DFT results

Q: What does PBEsol give for wurtzite BeTe (space group P63mc)?
A: The static permittivity is 8.4.

Q: What does GLLB-SC give for CuInBr4 (space group C2/m, no. 12) (remark: doubtful)?
A: The hole mass (harmonic mean over directions) is 1.685 m_e.

Task: estimate the rev-vdW-DF2 result for ordered MoSe0.5Te1.5 (space group P3m1, no. 156).
Answer: lattice constant a 3.475 Å, lattice constant c 13.79 Å, density 7.524 g/cm³ and mean distance to the nearest neighbour 2.672 Å

Q: What does AM05 give for Ti2Sn3O10 (space group Cmmm, no. 65)?
A: The calculated band gap is 1.54 eV.

Q: What does HSE06@PBE give for Na2TaNbO6 (space group R3, no. 146) (-2% (0001) biaxial strain)?
A: The calculated smallest direct gap is 6.315 eV.

Q: What does PBEsol give for B2Al2Sb3As (space group R3m, no. 160) (remark: doubtful: it includes the strain energy of another functional's geometry)?
A: The energy of formation is 0.33 eV per atom.

Task: estimate the rVV10 result for YPbPI2 (space group P-6m2, no. 187) (remark: without LO-TO splitting).
Answer: top optical phonon 340 cm⁻¹

Task: estimate the PET-OMat-S+D3(BJ) (machine-learned potential) result for SnPtS4 (space group P2/m, no. 10).
Answer: bulk modulus 48 GPa

Q: What does PET-OMat-S (machine-learned potential) give for GaAlNP (space group P3m1, no. 156) (at 6 gigapascals)?
A: The volume is 15.1 Å³ per atom.

Q: What does MACE-MPA-0 (machine-learned potential) give for Zn2SnSiO6 (space group R3, no. 146)?
A: The shear modulus (Hill average) is 97.13 GPa, the Young's modulus (Hill average) is 251.3 GPa, the elastic constant C11 is 371.2 GPa, the elastic constant C12 is 156.7 GPa, the elastic constant C13 is 124.2 GPa and the elastic constant C33 is 292.4 GPa.

Task: estimate the WC result for PdCo3 (space group R-3m, no. 166) (under biaxial strain of -2.25% in the (0001) plane, other dimensions fixed).
Answer: density of states within about 0.2 eV of the Fermi level 1.102 states/eV per atom, mean Fermi velocity 3.023 10⁵ m/s, spin polarisation near the Fermi level -69.66 % and largest spin moment on one atom 1.771 μB

Task: estimate the PBE+D3(BJ) result for lithium hydroxide (LiOH) (space group P4/nmm, no. 129) (uniaxial [100] strain of -1.5%) (remark: without LO-TO splitting).
Answer: top optical phonon 3784 cm⁻¹
Experiment gives unstrained LiOH (P4/nmm) a highest zone-centre phonon of 3678 cm⁻¹ (powder, infrared absorption).

Task: estimate the PBEsol result for ScHfCu2 (space group Pm, no. 6).
Answer: mean Fermi velocity 2.381 10⁵ m/s

Q: What does PBE+D3(BJ) give for LiAuTe (space group Fddd, no. 70)?
A: The lowest optical phonon at the zone centre (negative if imaginary) is -37.87 cm⁻¹.

Task: estimate the PBE result for Ni3Si (space group Pm-3m) (remark: doubtful).
Answer: density of states within about 0.2 eV of the Fermi level 0.480 states/eV per atom

Q: What does PBEsol give for CuAu-ordered silver indium selenide (space group P-4m2, no. 115) (remark: doubtful)?
A: The shear modulus (Hill average) is 13.35 GPa, the Young's modulus (Hill average) is 37.07 GPa, the elastic constant C11 is 77.49 GPa, the elastic constant C12 is 37.68 GPa, the elastic constant C13 is 49.40 GPa and the elastic constant C33 is 68.23 GPa.

Task: estimate the r2SCAN result for c-hafnium oxide (at 6 gigapascals).
Answer: static permittivity 30.7
Measurements on HfO2 (Fm-3m) at ambient pressure find a static permittivity of 22 (single crystal, 298 K, stabilized with 15% yttria).

Q: What does PBE+SOC give for simple cubic bismuth (space group Pm-3m, no. 221) (at 3 gigapascals)?
A: The calculated band gap is 0.00 eV.
Experimentally, Bi (phase not stated) has a band gap of 0.8 eV (monolayer, planar honeycomb bonded to SiC(0001), topologically nontrivial gap).

Q: What does r2SCAN give for LaGeNO2 (space group I212121, no. 24)?
A: The hole mass (harmonic mean over directions) is 1.265 m_e.

Task: estimate the PBEsol result for sidorenkite (Na3MnCPO7) (uniaxial [001] strain of -1%).
Answer: lattice constant a 5.167 Å, lattice constant b 6.735 Å, lattice constant c 8.882 Å, density 2.997 g/cm³, mean distance to the nearest neighbour 1.687 Å and shortest distance from P to its first shell of neighbours 1.546 Å
Experimentally, Na3MnCPO7 (P21/m) has a = 8.99, b = 6.74, c = 5.16 Å (synchrotron powder XRD, on the paper's own axes). Experimentally, unstrained Na3MnCPO7 (sidorenkite, P21/m) has a density of 2.98 g/cm³ (single crystal, calculated from X-ray cell).

Task: estimate the PBEsol result for Ag2GaAlO4 (space group P-3m1) (remark: without LO-TO splitting).
Answer: top optical phonon 722 cm⁻¹

Task: estimate the PBEsol result for K3Ca2SbO6 (space group Fddd, no. 70).
Answer: longest distance from Ca to its first shell of neighbours 2.453 Å

Q: What does LAK give for VMn3N (space group Pm-3m, no. 221) (remark: doubtful)?
A: The density of states within about 0.2 eV of the Fermi level is 0.500 states/eV per atom.

Q: What does MACE-MPA-0+D3(BJ) (machine-learned potential) give for SnGeSi2O8 (space group Pmmm, no. 47)?
A: The shear modulus (Hill average) is 137.1 GPa, the Young's modulus (Hill average) is 344.4 GPa, the Poisson's ratio (Hill average) is 0.256, the longitudinal speed of sound in a polycrystal is 8.732 km/s, the transverse speed of sound in a polycrystal is 5.000 km/s and the elastic Debye temperature is 781.5 K.

Task: estimate the rev-vdW-DF2 result for AlB3N4 (space group Imm2, no. 44) (at 3 gigapascals).
Answer: volume 9.6 Å³ per atom

Task: estimate the PBE result for GeHf2O6 (space group C222, no. 21) (+0.5% (100) biaxial strain).
Answer: lowest optical phonon at the zone centre (negative if imaginary) 18.55 cm⁻¹, mean electronic relative permittivity 2.631 and long-wavelength refractive index (mean over directions) 1.622

Task: estimate the PET-OMat-S (machine-learned potential) result for ilmenite nickel titanate (+1.2% (0001) biaxial strain).
Answer: volume 10.5 Å³ per atom
In experiments on unstrained NiTiO3 (R-3), the volume is 10.08 Å³/atom (diffraction).

Q: What does PBEsol give for NiCu (space group Pmmn, no. 59) (-0.75% (001) biaxial strain)?
A: The lattice constant a is 2.462 Å, the lattice constant b is 4.047 Å, the lattice constant c is 4.335 Å, the density is 9.400 g/cm³, the mean distance to the nearest neighbour is 2.460 Å and the shortest distance from Ni to its first shell of neighbours is 2.458 Å.

Task: estimate the SevenNet-0 (machine-learned potential) result for PbGeCO (space group R3m, no. 160).
Answer: energy of formation 0.31 eV per atom

Q: What does PBEsol give for LaSc2S4Br (space group P4/mmm)?
A: The mean electron mass is 0.72 electron masses.

Q: What does PBEsol give for a nanosheet of hafnium disulfide (HfS2)?
A: The ionization potential is 6.29 eV.

Q: What does MACE-MPA-0 (machine-learned potential) give for TiTaGe4 (space group F222, no. 22) (+0.5% (100) biaxial strain)?
A: The volume is 16.2 Å³ per atom.